Simulation summary

Task: estimate the PBE+D3(BJ) result for BeBrCl (Ima2) (+1% uniaxial strain along [001]).
Answer: strain energy 0.041 meV/atom and σ_uniaxial (tensile > 0) 0.098 GPa

Task: estimate the PBEsol result for Pt2SiGe (Pmc21).
Answer: average volume per atom 15.7 Å^3/atom

Task: estimate the PBE result for L10 AgAu (P4/mmm).
Answer: density of states within about 0.2 eV of the Fermi energy 0.287 states/eV per atom and ⟨v_F⟩ 12.22 10⁵ m/s

Task: estimate the PBE result for a sheet of Sn3PbS2Se2 (+1.5% biaxial strain in its plane) (remark: doubtful).
Answer: IP 4.46 eV

Q: What does r²SCANh give for Ge5Si (P-3m1) (-3% biaxial strain in the (0001) plane)?
A: The calculated E_gap is 0.61 eV.

Task: estimate the revPBE+D3 result for In6PAs5 (P3m1).
Answer: calculated E_gap 0.00 eV

Task: estimate the PBE result for a 2D sheet of MgC12 (on the lattice of CdC12) (remark: doubtful).
Answer: work function Φ 3.88 eV

Q: What does PBEsol give for Ca3FeN3 (P63/m) (-0.5% biaxial strain in the (0001) plane)?
A: The out-of-plane strain normal to (0001) is 0.261 %.

Q: What does PBE give for MgHgSe10 (C2/m)?
A: The average volume per atom is 26.7 Å^3/atom.

Task: estimate the PBEsol result for LiMg7 (P-6m2).
Answer: formation enthalpy -0.02 eV/atom

Task: estimate the r²SCAN+D3(BJ) result for Pb2CaI6 (P3m1) (-0.75% biaxial strain in the (0001) plane).
Answer: calculated E_gap 2.78 eV

Task: estimate the PET-OMat-S (machine-learned potential) result for PbSiGe6 (Amm2) (+1.6% uniaxial strain along [010]).
Answer: strain energy 1.716 meV/atom and σ_uniaxial (tensile > 0) 1.308 GPa

Q: What does PBE give for GaPO4 (Pmc21) (on the lattice of GaVO4)?
A: The calculated min. direct gap is 1.796 eV.
Experimentally, unstrained GaPO4 (P3121) has a band gap of 7.1 eV.

Task: estimate the PBE result for Lu6AuIn (Pm-3).
Answer: formation enthalpy -0.20 eV/atom

Q: What does PET-OMat-S (machine-learned potential) give for ReVAsP (P3m1) (at 1.5 GPa)?
A: The average volume per atom is 14.5 Å^3/atom.

Q: What does PBE+D3(BJ) give for In3GaSe2S2 (P3m1) (-2% biaxial strain in the (0001) plane)?
A: The unit-cell edge length a is 3.807 Å, the cell parameter along the c axis is 16.50 Å, the D_calc is 5.101 g/cc, the mean nearest-neighbor separation is 2.534 Å, the minimum first-shell distance around S is 2.517 Å and the first-shell S bond distance (max.) is 2.519 Å.

Task: estimate the LDA result for HfVSe4 (P-3m1) (+2% biaxial strain in the (0001) plane).
Answer: density of states within about 0.4 eV of the Fermi energy 0.515 states/eV per atom, electron spin polarization in an energy window around E_F 59.19 % and max. atomic spin moment m_s 1.151 μ_B

Q: What does MACE-MPA-0 (machine-learned potential) give for Ga2Al2SnO8 (C2/m)?
A: The formation enthalpy is -2.39 eV/atom.

Q: What does HSE06@PBE give for WO2F2 (Pmc21)?
A: The calculated min. direct gap is 4.685 eV.

Q: What does r2SCAN give for Ga2AlP3 (I-4m2) (on the lattice of Ga2AlAs3)?
A: The electron band mass is 0.12 m₀.

Task: estimate the rigid-ion Morse (force field) result for SnGeO4 (Cmmm) (+1.8% shear strain between [001] and [010]).
Answer: strain energy 0.959 meV/atom and stress in shear 1.608 GPa

Q: What does PBEsol give for Pb2HfTiO6 (P4mm)?
A: The lowest Γ-point phonon frequency excluding acoustic modes (imaginary reported as negative) is -65.34 1/cm, the mean electronic dielectric constant ε_∞ is 6.777 and the isotropically averaged refractive index n(λ → ∞) is 2.603.

Task: estimate the PET-OMat-S (machine-learned potential) result for Tl2BiSbTe4 (C2/m) (remark: without LO-TO splitting).
Answer: top zone-centre optical mode 122 1/cm

Q: What does PBE give for CoNiAl2 (P4/mmm) (remark: without LO-TO splitting)?
A: The top zone-centre optical mode is 368 1/cm.

Task: estimate the r2SCAN result for Pd4GeSi (P-6m2) (remark: doubtful: it includes the strain energy of another functional's geometry).
Answer: formation enthalpy -0.42 eV/atom

Task: estimate the rigid-ion Morse (force field) result for SnGeSi2O8 (Cmmm) (+1.6% biaxial strain in the (001) plane).
Answer: average volume per atom 9.7 Å^3/atom

Task: estimate the MACE-MPA-0 (machine-learned potential) result for PtCrO2 (C2/m) (remark: doubtful).
Answer: average volume per atom 11.9 Å^3/atom

Q: What does PBEsol give for SrZrBi2 (R-3m)?
A: The unit-cell edge length a is 4.304 Å, the cell parameter along the c axis is 23.13 Å, the D_calc is 8.012 g/cc and the mean nearest-neighbor separation is 3.073 Å.

Q: What does PBEsol give for InGa2P3 (I-4m2)?
A: The unit-cell edge length a is 3.941 Å, the cell parameter along the c axis is 16.82 Å, the D_calc is 4.412 g/cc and the mean nearest-neighbor separation is 2.395 Å.

Q: What does PBEsol give for MnGa4 (Im-3m) (+1.2% biaxial strain in the (001) plane)?
A: The D_calc is 6.492 g/cc, the mean nearest-neighbor separation is 2.403 Å, the minimum first-shell distance around Mn is 2.403 Å, the first-shell Mn bond distance (max.) is 2.403 Å and the out-of-plane strain normal to (001) is -0.782 %.

Task: estimate the LDA result for Ti2Ag (I4/mmm) (+1.5% uniaxial strain along [110]).
Answer: lowest Γ-point phonon frequency excluding acoustic modes (imaginary reported as negative) 131.6 1/cm

Q: What does LDA give for Co3Ni2Si10 (R-3m) (-4.5% biaxial strain in the (11-20) plane, other dimensions held)?
A: The density of states within about 0.4 eV of the Fermi energy is 0.186 states/eV per atom, the strain energy is 81.96 meV/atom and the mean biaxial stress (tension positive) is -26.22 GPa.